First-principles data

formula; symmetry; case; measured; theory; remark; result
TaNbP2; Pc; -; -; HSE03; -; computed band-gap energy 0.00 eV
tin platinum selenide SnPtSe4; P2/c, No. 13; nanosheet, 2 layers thick; -; rev-vdW-DF2; -; computed band-gap energy 0.87 eV
tantalum niobium nitride Ta2NbN3; P-62m, No. 189; (10-10) surface, 13.5 Å thick film; -; PBE; -; E_vac − E_F 4.71 eV
yttrium aluminum oxide YAlO3; -; (11-20)-oriented slab, roughly 11 angstroms thick, using the ordered phase's crystallographic axes, outermost oxygen atoms replaced by sulfur; -; HSE06@PBE; -; E_vac − E_CBM 3.68 eV
iron cobalt boride FeCoB2; Amm2, No. 38; (010) surface, 5.7 Å thick film; -; PBE; -; "D(E) averaged from about 0.2 eV below to about 0.2 eV above E_F 0.849 states/eV per atom; spin polarization near E_F -48.58 %; largest local magnetic moment (spin contribution) 2.064 Bohr magnetons"
alpha-quartz SiO2; P3_221, No. 154; (0001) surface, 9.1 Å thick film; SiO2 (quartz, P3121): mean surface energy 0.78 J/m² (powder); TPSS; doubtful: it includes the strain energy of another functional's geometry; specific surface energy 2.36 J/m²
α-GeTe; R3m; (11-20) surface, 8.3 Å film; GeTe (R3m): electron affinity 4.2 eV (2e+20 carriers per cm³, from Al-Al2O3-GeTe junction, tunnelling); SCAN; -; E_vac − E_CBM 4.13 eV
MoSi2-type Hf2Cu; I4/mmm; (001) surface, 11.2 Å film; -; PBE; -; specific surface energy 2.59 J/m²
ordered Cd0.125Hg0.375Zn0.5Se; R3m, No. 160; -; -; HSE06; doubtful: it includes the strain energy of another functional's geometry; mixing energy relative to CdZnSe2 and HgZnSe2 in the R3m structure 0.134 meV/atom
diamond-cubic Ge; Fd-3m, No. 227; -; shear modulus 53.82 GPa (cubic, 298 K), Young's modulus 128 GPa, C11 128.53 GPa (single crystal, 293 K, high purity), C12 48.3 GPa (single crystal, 298 K, adiabatic), C44 66.7 GPa (cubic, single crystal); GFN1-xTB (tight binding); -; "D(E) averaged from about 0.4 eV below to about 0.4 eV above E_F 0.060 states/eV per atom; isotropic shear modulus μ (Hill approximation) 32.76 GPa; E_Hill 84.92 GPa; elastic constant C11 103.9 GPa; elastic constant C12 52.24 GPa; elastic constant C44 38.39 GPa"
ordered Hf0.5Zr0.5SiO4; I-4m2, No. 119; neutral Hf-on-Si antisite (site 2 of 2), 36-atom simulation cell; -; rVV10; -; "computed widest band gap in the vicinity of the Fermi level 4.776 eV; computed highest occupied to lowest unoccupied eigenvalue gap 4.776 eV"
ruthenium iridium oxide Ru3IrO8; Pmmm, No. 47; substitutional Fe on the Ru site (site 1 of 3), site fraction 1/6; -; PBE; -; "D(E) averaged from about 0.4 eV below to about 0.4 eV above E_F 0.612 states/eV per atom; spin polarization near E_F -4.38 %; net magnetic moment of the simulation cell (spin only) 1.008 Bohr magnetons; largest local magnetic moment (spin contribution) 1.227 Bohr magnetons"
nickel silicide NiSi; Pmmn, No. 59; (010) surface, 6.5 Å thick film; NiSi (Pnma): work function 4.82 eV; r2SCAN; -; E_vac − E_F 4.91 eV
potassium iron sulfide KFeS2; C2/c, No. 15; substitutional Se on the S site, site fraction 1/16; -; PBE0; doubtful; net magnetic moment of the simulation cell (spin only) 0.000 Bohr magnetons
SnGeO4; I41/a; (001) surface, 10.9 Å film; -; HSE06@PBE; -; computed band-gap energy 2.60 eV
intermetallic In6Al; C2/m, No. 12; -; -; r2SCAN; doubtful: it relaxed to a cell whose proportions differ from the given one's by over 8%; D(E) averaged from about 0.2 eV below to about 0.2 eV above E_F 0.400 states/eV per atom
LaRu2Si2; I4/mmm; neutral Ru vacancy, 25-atom cell; -; rSCAN; -; D(E) averaged from about 0.4 eV below to about 0.4 eV above E_F 0.523 states/eV per atom
lithium iron oxide LiFeO2; R-3m, No. 166; (11-20) surface, 5.6 Å thick film; -; PET-OMat-S (machine-learned potential); -; specific surface energy 1.46 J/m²
Mo1 Re3 S4 Sb2; Pm, No. 6; -; -; SCAN; doubtful: it includes the strain energy of another functional's geometry; heat of formation -0.24 eV atom⁻¹
cubic GaP; -; (110) surface, 7.8 Å thick film; surface energy 1.9 J/m² (zinc-blende, (110) face); PET-OMat-S (machine-learned potential); -; specific surface energy 0.74 J/m²
MgZn2O3; Ama2; -; -; MACE-MPA-0+D3(BJ) (machine-learned potential); -; mixing energy relative to MgO and ZnO in the Pm-3n structure -3.623 meV/atom
ordered Zn0.75Cd0.25Cl2; R-3m, No. 166; -; -; PET-OMat-S+D3(BJ) (machine-learned potential); -; "elastic constant C44 4.93 GPa; Poisson's ratio (Voigt–Reuss–Hill average) 0.302"
anatase HfO2; -; (100) surface, 4.0 Å thick film; -; CHGNet 0.3.0 (machine-learned potential); -; specific surface energy 0.80 J/m²
intermetallic PtAl7; Fmmm, No. 69; -; -; r2SCAN; -; D(E) averaged from about 0.4 eV below to about 0.4 eV above E_F 0.305 states/eV per atom
CoNi3B2; Fmm2; (110) surface, 5.4 Å film; -; PBEsol; -; "D(E) averaged from about 0.2 eV below to about 0.2 eV above E_F 0.919 states/eV per atom; spin polarization near E_F -22.03 %; largest local magnetic moment (spin contribution) 0.776 Bohr magnetons"
yttrium nickel carbide YNiC2; Amm2, No. 38; -; a = 3.573, b = 4.508, c = 6.035 Å (orthorhombic CeNiC2-type, Amm2 setting, powder XRD, on the paper's own axes); r2SCAN; -; "unit-cell parameter a 3.609 Å; lattice constant b 4.490 Å; c lattice constant 5.985 Å; D_calc 5.878 g cm⁻³; mean distance to the closest neighbouring atom 1.825 Å; smallest interatomic separation 1.368 Å"
B2 NiMn; -; (110) surface, 8.3 Å thick film; -; MACE-MPA-0 (machine-learned potential); -; specific surface energy 1.70 J/m²
Al6 N1 P5; P31m, No. 157; -; -; PBEsol; doubtful: it includes the strain energy of another functional's geometry; heat of formation -0.66 eV atom⁻¹
ordered ReS1.5Se0.5; Pm, No. 6; substitutional P on the Se site, site fraction 1/4; -; LDA; doubtful: it includes the strain energy of another functional's geometry; substitutional energy 0.11 eV
As1 Nb6 P5; Imm2, No. 44; (010) surface, 10.0 Å thick film; -; PBE; doubtful: it includes the strain energy of another functional's geometry; specific surface energy 2.64 J/m²
ordered In0.5Ga0.5Se; P-6m2, No. 187; substitutional Si on the Ga site, site fraction 1/8; -; MACE-MPA-0+D3(BJ) (machine-learned potential); -; substitutional energy 0.85 eV
GeSb2Te4; R3m; neutral Sb-on-Ge antisite, 28-atom cell, from the pure elements; -; r2SCAN+rVV10; -; defect formation enthalpy ΔH_f 0.35 eV